Simulation summary

formula & symmetry & case & functional & remark & result & experiment \\
\hline
Y2RuNi & Fm-3m & neutral Ru vacancy defect (Vac_Ru), simulation box of 32 atoms & WC & - & DOS near E_F (about ±0.4 eV) 0.617 states/eV per atom & - \\
Al8AsSb7 & P3m1 & P substituting for Sb (site 2 of 7), 1 in 21 & r2SCAN-L & - & calculated largest gap near E_F 0.632 eV; calculated HOMO-LUMO gap 0.632 eV & - \\
ZrTi2Nb2N5 & I4mm & - & r²SCAN & - & calculated electronic band gap 0.00 eV & - \\
MnCuO2 & I4_122 & - & PBEsol & - & DOS near E_F (about ±0.4 eV) 0.494 states/eV per atom; degree of spin polarisation around E_F 6.60 %; largest local spin magnetic moment μ_spin 2.969 μ_B & MnCuO2 (triclinic, magnetically ordered, P-1): ordered moment 3.05 μB (powder, for Mn, earlier neutron diffraction) \\
Zr6N6TeS2 & P-31m & - & HISS & - & calculated electronic band gap 1.47 eV & - \\
BiSbSSe2 & Pm & - & vdW-DF-cx & - & formation energy from the elements -0.35 eV/atom & - \\
Pt4B (0001) & R-3m & thickness t = 5.3 Å & PBEsol & - & γ_surf 1.44 J/m2 & - \\
Nb5In (110) & P4/mmm & thickness t = 9.6 Å & PET-OMat-S (machine-learned potential) & - & γ_surf 1.81 J/m2 & - \\
Rb2TcCl2I4 & C2/m & - & LDA & - & calculated electronic band gap 0.00 eV & - \\
VGe2O6 (001) & C2/c & thickness t = 7.8 Å & HSE06 & doubtful: it includes the strain energy of another functional's geometry & γ_surf 1.37 J/m2 & - \\
Zr2TiGeO8 & P2 & Si substituting for Ge, 1 in 4 & MACE-MPA-0 (machine-learned potential) & - & ΔE_sub -2.60 eV & - \\
Hf5N4 (100) & I4/m & thickness t = 14.2 Å & BEEF-vdW & - & vacuum work function 3.14 eV & - \\